Calculated properties

Ta3WCo2 (Fmm2), +1.5% biaxial strain in the (001) plane, other dimensions held by DFT-PBEsol -> density of states within about 0.2 eV of the Fermi energy 0.883 states/eV per atom, ΔE vs. the undeformed cell 11.29 meV/atom, mean biaxial stress (tension positive) 7.890 GPa
AgH<sub>3</sub>N<sub>3</sub>C<sub>3</sub>O<sub>3</sub>Cl (R3m, rhombohedral) by DFT-PBEsol -> K<sub>0</sub> 14 GPa
InGa3P2As2 (Pm) by DFT-HSE06 -> calculated band-gap energy 1.11 eV
MoV<sub>2</sub>N (P4/nmm, tetragonal) by DFT-r2SCAN (remark: without LO-TO splitting) -> highest phonon wavenumber at q = 0 (without LO–TO splitting) 542 cm^-1
Na<sub>3</sub>TeF (Pm-3m, cubic), +3.6% [111] uniaxial strain by DFT (LDA) -> static dielectric constant 10.4
NaLuS2 (R-3m), +3% biaxial strain in the (0001) plane, other dimensions held by DFT-PBEsol -> ΔE vs. the undeformed cell 16.27 meV/atom, mean biaxial stress (tension positive) 3.871 GPa
HfMo<sub>4</sub>Se<sub>10</sub> (P-3m1, trigonal) by rVV10 -> ΔH<sub>f</sub> -0.50 eV per atom
PtTiTe<sub>3</sub>S (P3m1, trigonal) by HSE06+D3(BJ) -> ΔH<sub>f</sub> -0.76 eV per atom
Cd<sub>3</sub>HgS<sub>3</sub>Se (R3m, rhombohedral) by DFT-PBEsol -> ΔH<sub>f</sub> -0.51 eV per atom
M'-LuTaO<sub>4</sub> (P2/c, monoclinic) by DFT-r2SCAN -> Θ<sub>D</sub> (elastic) 405.5 K
MgAg<sub>2</sub>GeSe<sub>4</sub> (I-4, tetragonal) by DFT-r2SCAN (remark: without LO-TO splitting) -> highest phonon wavenumber at q = 0 (without LO–TO splitting) 279 cm^-1
VRu (P4/nmm, tetragonal) by DFT-PBEsol -> density of states within about 0.2 eV of the Fermi energy 0.834 states/eV per atom, Fermi velocity averaged over the Fermi surface 3.712 10⁵ m/s, intraband plasma frequency ω<sub>p</sub> (isotropic average) 5.488 eV, ħω_p,ab 5.977 eV, c-axis unscreened plasma energy 4.346 eV, bulk resistivity × MFP, directional mean 7.289 10⁻¹⁶ Ω m²
Sr<sub>3</sub>Ga<sub>3</sub>Ge<sub>2</sub>SbO<sub>14</sub> (P321, trigonal), +3% isotropic strain within the (0001) plane by DFT-HSE06 -> calculated E<sub>g</sub>^dir 4.920 eV
K<sub>3</sub>Ta<sub>2</sub>NbO<sub>9</sub> (Cmmm, orthorhombic) by r2SCANh -> volume per atom 12.6 Å^3/atom
calcite CaCO3 (R-3c), at 7.5 GPa by DFT-r2SCAN -> volumetric strain -7.679 %
In<sub>2</sub>Ga<sub>3</sub>P<sub>4</sub>Sb (Cm, monoclinic) by N12 -> ΔH<sub>f</sub> -0.25 eV per atom
Al<sub>6</sub>N<sub>5</sub>As (P31m, trigonal) by SevenNet-0+D3(BJ) (machine-learned potential) -> lowest zone-center optical phonon frequency (negative if imaginary) 149.7 cm^-1
Mn<sub>5</sub>As (Cmmm, orthorhombic) by DFT-PBEsol (remark: doubtful) -> magnetic moment 0.47 μ_B/atom
AlB<sub>3</sub>SbAs<sub>3</sub> (Pm, monoclinic) by PET-OMat-S (machine-learned potential) -> lowest zone-center optical phonon frequency (negative if imaginary) 79.44 cm^-1
TiAl2 (P6/mmm) by DFT-r2SCAN -> volume per atom 15.9 Å^3/atom; vs measured: TiAl2 (Cmmm): volume = 16.09 Å³/atom (diffraction)
MgTaRu<sub>2</sub> (Fm-3m, cubic) by BEEF-vdW -> density of states within about 0.2 eV of the Fermi energy 0.771 states/eV per atom, Fermi velocity averaged over the Fermi surface 3.965 10⁵ m/s
HfV<sub>2</sub>S<sub>2</sub>Se<sub>3</sub>Te (Cm, monoclinic) by HISS -> calculated band-gap energy 0.00 eV
cubic CaGeO3 perovskite (Pm-3m) by DFT-r2SCAN -> lowest zone-center optical phonon frequency (negative if imaginary) 134.5 cm^-1, direction-averaged optical dielectric constant 3.948, orientationally averaged refractive index in the long-wavelength limit 1.987, refractive index difference n<sub>e</sub> − n<sub>o</sub> 0.000
Hf<sub>3</sub>ZrMo<sub>2</sub>N<sub>6</sub> (P-6m2, hexagonal) by MACE-MPA-0 (machine-learned potential) -> volume per atom 11.2 Å^3/atom
HfTiCN (I41md) by PET-MAD-S 1.6 (machine-learned potential) -> elastic stiffness c44 140.0 GPa, Poisson's ratio (Hill) 0.205, polycrystalline longitudinal elastic wave velocity v<sub>l</sub> 6.904 km s⁻¹, polycrystalline transverse sound velocity 4.206 km s⁻¹, Θ<sub>D</sub> (elastic) 621.4 K; vs measured: HfTiCN (alloy, Fm-3m): Poisson's ratio = 0.21 (sound velocity)
CsRbK<sub>2</sub>Au<sub>2</sub>Sb<sub>2</sub> (Pm, monoclinic), -1.5% isotropic strain within the (001) plane by DFT-PBEsol (remark: doubtful) -> direction-averaged optical dielectric constant 7.750, orientationally averaged refractive index in the long-wavelength limit 2.784
TiHfSi2 (Pmc21), on the lattice of TiNbSi2 by DFT-r2SCAN -> calculated band-gap energy 0.00 eV
AlBN2 (Cm) by DFT-HSE06 -> calculated E<sub>g</sub>^dir 4.805 eV
wurtzite GaN (P6<sub>3</sub>mc, hexagonal), +6.75% shear, axes [11-20] and [1-100] by GFN1-xTB (tight binding) -> ΔE vs. the undeformed cell 10.16 meV/atom, shear stress σ<sub>s</sub> 3.698 GPa
HfZr<sub>3</sub>Ag<sub>2</sub> (P4mm, tetragonal) by r2SCAN+D3(BJ)-ATM -> volume per atom 20.9 Å^3/atom
Cu<sub>2</sub>In (Cmcm, orthorhombic), +1.5% equibiaxial strain in (001), other strain components zero by r2SCAN+D3(BJ)-ATM -> density of states within about 0.2 eV of the Fermi energy 0.269 states/eV per atom, ΔE vs. the undeformed cell 3.847 meV/atom, mean biaxial stress (tension positive) 2.668 GPa
YGaTe<sub>3</sub> (Cmc2<sub>1</sub>, orthorhombic) by DD-RSH-CAM -> calculated band-gap energy 1.33 eV